First-principles data

Within GGA-PBEsol, C40 NbSi<sub>2</sub> [P6<sub>4</sub>22, no. 181] (under uniaxial strain of +1.5% in the [1-100] direction) is found to have an electronic DOS in a window of about ±0.2 eV centered on the Fermi energy of 0.383 states/eV per atom, a ΔE vs. the undeformed cell of 3.395 meV/atom and a uniaxial stress σ (positive in tension) of 5.029 GPa.

AlAg [P-6m2, no. 187] (under biaxial strain of +2.4% in the (0001) plane) was studied in GGA-PBEsol, where its lattice parameter a equals 3.002 Å, its c-axis lattice parameter equals 4.275 Å, its density equals 6.710 g/cm³, its mean nearest-neighbour distance equals 2.752 Å, its shortest center-to-vertex distance in the Ag coordination polyhedron equals 2.752 Å and its longest Ag bond length in the first coordination shell equals 3.002 Å.

Within DFT-LDA, YAgO<sub>2</sub> [P6<sub>3</sub>/mmc, no. 194] (under biaxial strain of -0.5% in the (11-20) plane) is found to have a calculated VBM–CBM gap of 2.64 eV.

Cu<sub>2</sub>CsBr<sub>3</sub> [Cmcm, no. 63] (-3.6% biaxial (001) strain at constant perpendicular cell length) was studied in PBE0+D4, where its calculated minimum direct band gap equals 4.130 eV. In experiments on unstrained Cu2CsBr3 (Cmcm), the optical gap is 3.89 eV (powder, photoluminescence excitation peak at room temperature).